Computed values

1. O3PbTe (P2_1/m, monoclinic): rev-vdW-DF2 density 7.38 g/cc, decomposition energy ΔEd (compound minus competing phases) 33 meV atom⁻¹; vs measured: O3PbTe (triclinic, P-1): density 7.356 g/cm³ (X-ray density)
2. Cd2F2O (C2/c, monoclinic): rev-vdW-DF2 density 6.20 g/cc
3. I-Cu2Se4W: r2SCAN+rVV10 mh* along the heaviest direction 2.51 m0, separation ΔE between the top valence band and the next lower band at the hole band edge 0.03 eV, smallest splitting between the lowest and next conduction bands near the conduction band minimum 0.00 eV, smallest energy separation to the next band among states near the valence band maximum 0.00 eV, larger of the average electron and hole effective masses 1.68 m0
4. BiMgPt (F-43m, cubic): r2SCAN+rVV10 solar absorptance of a flat surface 45 %, intermediate-to-maximum principal plasma frequency ratio 1
5. MoO4Tl2 (Fd-3m, cubic): r²SCAN density 7.10 g/cc, decomposition energy ΔEd (compound minus competing phases) 41 meV atom⁻¹, cohesive energy per atom 4.66 eV/atom
6. K2C2O4·H2O (C2/c): r2SCAN+rVV10 E_form -1.55 eV/atom; vs measured: formation enthalpy -1646 kJ/mol for K2C2H2O5, or -1.551 eV/atom (powder, 298.15 K, solution calorimetry)
7. Ca4Cl3F4I (P4mm, tetragonal): DD-r2SCANH with spin-orbit coupling calculated band gap Eg 7.92 eV
8. Cl6CsHfK (P6_3mc, hexagonal): HSE calculated band gap Eg 5.53 eV
9. Cs2PdCl6 (Fm-3m): the Bethe-Salpeter equation (on r2SCAN's bands) Eb^BSE (lowest singlet exciton) 1.561 eV, energy offset ΔE of the lowest optically bright exciton from the lowest singlet state 1057 meV, energy of the first non-dark singlet exciton relative to the lowest singlet 1057 meV, total oscillator strength per unit volume of the lowest-energy bright exciton 0.74 per nm³, f_osc (first bright exciton, optimal polarization) 0.7 per nm³, energy of the lowest singlet exciton relative to the lowest triplet 337.5 meV
10. BeCH4Br2 (Pbcm, orthorhombic): r2SCAN+D3 magnetization M 0.00 μB per atom
11. Cu2La2Pb (P4/mbm, tetragonal): r²SCAN density 8.22 g/cc, cohesive energy per atom 4.09 eV/atom, electronic density of states at the Fermi level N(EF) 0.55 per eV per atom
12. CoCuSi4 (R-3m, rhombohedral): linear response in PBEsol electron-phonon interaction constant λ 0.42
13. Ba4KNb3S12 (P2_1, monoclinic): r2SCAN+rVV10 volume 31.5 Å3/atom
14. NaNbTe2 (R3m, rhombohedral): r2SCAN+rVV10 density 6.15 g/cc, decomposition energy ΔEd (compound minus competing phases) 8 meV atom⁻¹, cohesive energy per atom 3.99 eV/atom
15. Ba4O12ThTi3 (R3m, rhombohedral): GGA-PBEsol volume 14.3 Å3/atom
16. Na5O2Cl (Cmmm): r2SCAN+rVV10 E_form -1.50 eV/atom
17. Se3Ti (Cmcm, orthorhombic): r2SCAN+rVV10 E_form -0.95 eV/atom
18. P2VW (P6_3/mmc, hexagonal): r²SCAN E_form -0.71 eV/atom
19. AuLaSb2 (P4/nmm, tetragonal): linear response in PBEsol electron-phonon interaction constant λ 0.52
20. Sc3Ni3Ga3H2 (P-62m): r²SCAN density 6.10 g/cc, decomposition energy ΔEd (compound minus competing phases) 0 meV atom⁻¹, cohesive energy per atom 4.23 eV/atom, electronic density of states at the Fermi level N(EF) 0.57 per eV per atom
21. AgRb3Sn4 (Pmmn, orthorhombic): r2SCAN+rVV10 m*_DOS,e 0.75 m0, m*e along the lightest axis 0.35 m0, maximum directional electron effective mass 0.87 m0, vertical energy gap from the conduction band edge to the next band up 0.00 eV, hole DOS mass 1.49 m0, smallest principal effective mass of holes 0.23 m0
22. Au2CsK (Fm-3m, cubic): r²SCAN magnetization M 0.00 μB per atom
23. Hf4CN2S2 (R-3m), wavelength: 633, thickness: 10: r²SCAN reflectance at 633 nm 21 %, LSPR quality factor −ε′/ε″ (λ = 633 nm) 0.00, L* value 55, redness (a*) -1, color coordinate b* -5, C* (CIE L*C*h) 5
24. GeLi2O6Te (R3, rhombohedral): r²SCAN mh* along the heaviest direction 7.60 m0, separation ΔE between the top valence band and the next lower band at the hole band edge 0.14 eV, smallest splitting between the lowest and next conduction bands near the conduction band minimum 3.09 eV, smallest energy separation to the next band among states near the valence band maximum 0.01 eV, splitting between the spin-up and spin-down conduction band minima 0.00 eV, energy separation between the VBM and the opposite-spin valence band edge 0.00 eV
25. CaNaSbTe3 (P3m1, trigonal): r²SCAN E_form -0.95 eV/atom
26. MoO4Pb (I4_1/amd, tetragonal): r²SCAN density 5.93 g/cc, decomposition energy ΔEd (compound minus competing phases) 42 meV atom⁻¹, cohesive energy per atom 5.23 eV/atom; vs measured: MoO4Pb (wulfenite, I41/a): density 6.7 g/cm³
27. LiLuZnN2 (P3m1): G0W0@r2SCAN, before the exciton one-shot GW bandgap before subtracting the exciton binding energy 2.88 eV
28. CaGaGe (P-6m2, hexagonal): r²SCAN volume 22.2 Å3/atom; vs measured: CaGaGe (P63/mmc): volume 22.31 Å³/atom (diffraction)
29. Li2S (Pnma): HSE calculated band gap Eg 4.91 eV
30. thortveitite-type Sc2Ge2O7 (C2/m): r²SCAN effective mass of electrons 2.59 m0
31. KSb (P2_1/c, monoclinic): r2SCAN+rVV10, averaged at 300 K direction-averaged hole mass 2.06 m0
32. B2PbRh3 (P6/mmm, hexagonal): r2SCAN+rVV10 E_form -0.19 eV/atom